Computed values

Cu2 Ta3 [No. 139] / HSE06 (remark: without LO-TO splitting) / maximum zone-center phonon frequency (no LO-TO splitting): 198 cm^-1
Ir3 Rh1 Sb4 Ti4 [No. 215] / PBEsol (remark: doubtful) / ε$_s$: 26.1
Rh2 Ta1 [No. 65] / OFR2 / N(E) within ~0.2 eV of E$_F$: 0.490 states/eV per atom
Au5 Co1 [No. 65] / HISS (remark: not the ground state) / net spin moment: 0.34 μB/atom
Br1 Cl5 Cs2 Ge1 [No. 107] / PBEsol+D3 / formation energy per atom: -1.87 eV atom⁻¹
Pd3 Sc2 Ti1 [No. 65] / MACE-MPA-0 (machine-learned potential) / formation energy per atom: -0.76 eV atom⁻¹
ordered Mg$_{1.25}$Cd$_{0.75}$C [No. 215] / PBEsol / atomic volume: 14.2 Å³ per atom
Ru3InSi2 [P4/mmm] / r2SCAN / formation energy per atom: -0.47 eV atom⁻¹
ordered Mg$_{0.25}$Hg$_{0.25}$Zn$_{0.5}$Te [No. 156], -1% biaxial strain in the (0001) plane / PBE0 / calculated smallest direct gap: 1.961 eV / E$_{strained}$ − E$_{unstrained}$: 1.666 meV per atom / average in-plane stress (σ$_{xx}$ + σ$_{yy}$)/2 (tensile > 0): -0.852 GPa
Ba2Au2Sn [Immm] / PBEsol (remark: without LO-TO splitting) / maximum zone-center phonon frequency (no LO-TO splitting): 108 cm^-1
Al1 Ba1 In1 Pt1 [No. 8] / r2SCAN / max. Γ phonon freq. (computed cell): 300.1 cm^-1
Cd1 Cs1 Sb1 [No. 129], on the lattice of CsCdAs / PBEsol / lowest optical-branch frequency at the BZ center (negative for an imaginary mode): 31.84 cm^-1
Cu5InF8 [I-4] / vdW-DF2 (remark: doubtful: it relaxed to a cell whose proportions differ from the given one's by over 8%) / formation energy per atom: -1.68 eV atom⁻¹
Cu1 K1 Li2 O2 [No. 139] / HSE06+BSE / binding energy of the lowest zero-momentum exciton: 1.671 eV / energy of the lowest optically active exciton: 3.522 eV / n at 589 nm including e–h interaction: 2.008
Heusler ScCu$_2$In, +1% biaxial strain in the (001) plane / r2SCAN / ρ: 7.338 g/cc / avg. NN distance r$_{NN}$: 2.763 Å / shortest In–neighbor distance in the first coordination shell: 2.763 Å / maximum first-shell bond length around indium: 2.763 Å / ε$_{zz}$ (z normal to the (001) plane): -1.121 %
wurtzite beryllium telluride, +1.5% biaxial strain in the (11-20) plane, other dimensions held / HSE06 / calculated smallest direct gap: 3.497 eV / E$_{strained}$ − E$_{unstrained}$: 4.596 meV per atom / average in-plane stress (σ$_{xx}$ + σ$_{yy}$)/2 (tensile > 0): 2.200 GPa; vs observed: unstrained BeTe (F-43m): smallest direct gap 4.1 eV (298 K)
Mo1 N4 V3 [No. 187] / PBEsol (remark: without LO-TO splitting) / maximum zone-center phonon frequency (no LO-TO splitting): 686 cm^-1
In1 S3 [No. 1] / optB86b-vdW / electron effective mass: 0.40 m₀
Pd5Sn [C2] / WC / calculated energy gap: 0.00 eV
Ag1 Cd2 Ga1 O4 [No. 31] / HISS / electron effective mass: 0.28 m₀
PtIrCu2 [Fm-3m], on the lattice of PtAgCu2 / TM / N(E) within ~0.2 eV of E$_F$: 1.428 states/eV per atom / ⟨v$_F$⟩: 2.557 10⁵ m/s / spin polarisation near the Fermi level: -37.77 % / largest atomic spin magnetic moment: 0.588 μB
Au1 Br1 Cl1 I1 Na4 [No. 10] / r2SCAN+D4 (remark: doubtful) / reciprocal of the direction-averaged inverse hole effective mass: 0.791 m₀
Ca2Au2Ag2SiGe3 [C2] / r2SCAN / ρ: 7.791 g/cc / avg. NN distance r$_{NN}$: 2.622 Å / lattice constant a: 6.132 Å / b: 10.58 Å / lattice constant c: 6.149 Å / angle β between the conventional lattice vectors a and c: 90.01 °
zircon-type hafnium silicate / PET-OMAD-S (machine-learned potential) / orientation-averaged phonon thermal conductivity at 300 K: 19.58 W/(m·K) / lattice thermal conductivity κ$_⊥$ (normal to c) at 300 K: 18.12 W/(m·K) / c-axis κ$_{lat}$ at 300 K: 22.50 W/(m·K) / direction-averaged lattice contribution to the thermal conductivity at 300 K with every element isotopically pure: 19.72 W/(m·K); vs observed: thermal conductivity 11 W/(m K) (polycrystal, 295 K), thermal conductivity 13.3 W/(m K) (polycrystal, 97.6% dense, 303 K, laser flash and hot disk)